Computed values

| Compound | Symmetry | experiment | Method | c33 [GPa] | c44 [GPa] | c66 [GPa] |
|---|---|---|---|---|---|---|
| 211 MAX phase Ti2AlC | - | - | revPBE+D3 | 310 | 131 | 133 |
| rock-salt EuO | - | C44 = 54.2 GPa (single crystal, 78 K, ultrasonic velocities) | optB86b-vdW | 230 | 55.6 | 55.6 |
| cubic TlMnCl3 | - | - | r2SCANh | 68.4 | 17.9 | 17.9 |
| antifluorite Be2B | - | - | B3LYP | 240 | 135 | 135 |
| rock-salt CaO | - | C44 = 80.6 GPa (cubic) | B3LYP | 210 | 80.9 | 80.9 |
| monoclinic Cu2GeS3 | - | - | PBE+D3 | 139 | 28.0 | 39.7 |
| ReB4 | P63/mmc | - | revPBE+D3 | 1072 | 195 | 238 |
| B1 ZrC | - | C44 = 159.3 GPa (rock salt, single crystal) | B3LYP | 451 | 172 | 172 |
| CuSe3Br | Pmna | - | HSE06+D3 | 77.9 | 19.0 | 14.6 |
| Cs2CuCl4 | Pnma | - | SCAN | 26.7 | 2.3 | 4.6 |
| δ-Ni2Si | - | - | vdW-DF3-opt2 | 335 | 51.9 | 65.5 |
| Bi4Ge3O12 | I-43d | C44 = 43.6 GPa (single crystal, 298 K) | RPBE | 78.8 | 34.7 | 34.7 |
| hexagonal close-packed Re | - | C33 = 683 GPa (single crystal), C44 = 168.5 GPa (hexagonal, single crystal, 293 K, ultrasonic), C66 = 171.4 GPa (hexagonal, single crystal, 298 K) | GGA-PBE | 668 | 155 | 172 |
| LiAlSi2O6 | C2/c | - | rev-vdW-DF2 | 265 | 95.8 | 78.3 |
| eulytine (Bi4Si3O12) | - | - | r2SCANh | 144 | 54.9 | 54.9 |
| rutile MgF2 | P42/mnm | C33 = 201 GPa (single crystal), C44 = 55.2 GPa (single crystal, 298 K, ultrasonic pulse), C66 = 96 GPa (single crystal) | r2SCANh | 212 | 57.5 | 104 |